Simulation summary

A (100) slab of ZnNa₂SiSe₄ (I4̄) (10.0 Å thick) was studied in HISS, where its calculated band gap equals 3.64 eV.
Within DFT-PBEsol, intermetallic InAu (Pm3̄m) is found to have a calculated band gap of 0.00 eV. Measurements on InAu (phase not stated) find a band gap of 0 eV (a metal, no gap).
The (010) surface of WP2 (C2/m) (4.7 Å film) was studied in hybrid DFT (HSE06), where its calculated band gap equals 0.00 eV. In the lab, bulk WP2 (Cmc21) shows a band gap of 0 eV (a metal, no gap).
Within DFT-PBEsol, intermetallic RuCoAl₂ (P4/mmm) is found to have a calculated band gap of 0.00 eV.
ordered Mg₀.₅Hg₀.₅Se (Pmn2₁) was studied in mBEEF, where its calculated band gap equals 0.94 eV.
Within optB86b-vdW, a (010) slab of Y₆CSe₃S₂ (C2/m) (5.8 Å thick) is found to have a calculated band gap of 0.00 eV.
ZrICl (C2/m) was studied in r²SCAN+D3(BJ), where its calculated band gap equals 0.64 eV.
The (010) surface of La3Ni3Ge2 (Cmcm) (10.3 Å film) was studied in hybrid DFT (HSE06), where its calculated band gap equals 0.00 eV.
Within DFT (r2SCAN), the scandium manganese gallium carbide Sc₂Mn₂Ga₂C (C2/m) is found to have a calculated band gap of 0.00 eV.
A (100) slab of ordered Ge₀.₅Si₀.₅C (Ama2) (5.3 Å thick) was studied in hybrid DFT (HSE06), where its calculated band gap equals 0.71 eV.
Hf2GaN (R-3m) was studied in hybrid DFT (HSE06), where its calculated band gap equals 0.00 eV.
A (100) slab of MnLi₂TeO₆ (C2) (9.5 Å thick) was studied in HISS, where its calculated band gap equals 3.79 eV.
Within HISS, a (001)-oriented slab of intermetallic Y₆Ru₅Ag (~7 Å slab cut parallel to {110} of the cubic parent structure, with Fe occupying the outermost Ru sites) is found to have a calculated band gap of 0.00 eV.
A (100) slab of thallium nickel oxide TlNi₃O₆ (C2/m) (9.4 Å thick) was studied in DFT (r2SCAN), where its calculated band gap equals 0.35 eV.
Within HISS, a (101) slab of intermetallic CrIr (P4/mmm) (8.6 Å thick) is found to have a calculated band gap of 0.00 eV.
Within DFT (r2SCAN), a (101̄0)-oriented slab of intermetallic Zr₆Ga₂Al (about 13 Å thick, orientation given in the ordered crystal's axes, with indium in place of the outermost gallium) is found to have a calculated band gap of 0.00 eV.
the tantalum molybdenum nitride Ta₂MoN₃ (P6̄m2) was studied in DFT-PBEsol, where its calculated band gap equals 0.00 eV.
Within LC-ωPBE, the iridium rhodium phosphide IrRhP₄ (Pc) is found to have a calculated band gap of 5.51 eV.
post-perovskite SnCaO₃ was studied in DFT-PBEsol, where its calculated band gap equals 2.57 eV. Measurements on SnCaO3 (perovskite, Pnma) find an optical gap of 4.44 eV.
Within HSE06+D3, HfTiSSe3 (C2/m) is found to have a calculated band gap of 0.53 eV.
Within r²SCAN+rVV10, a sheet of W2SeTe3 (Pmc21) (3 layers) is found to have a calculated band gap of 0.75 eV.
Within MN12-SX, Cs3BAs2 (C2/c) is found to have a calculated band gap of 1.37 eV. As measured, Cs3BAs2 (monoclinic) has a band gap of 1.8 eV (single crystal).
A (101̄0) slab of intermetallic Hf₂V₃Fe (P6₃/mmc) (4.4 Å thick) was studied in PBEsol+DMFT, where its calculated band gap equals 0.00 eV.
A (010) slab of lutetium yttrium oxide LuYO₄ (Cm) (9.1 Å thick) was studied in HSEsol+SOC, where its calculated band gap equals 3.84 eV.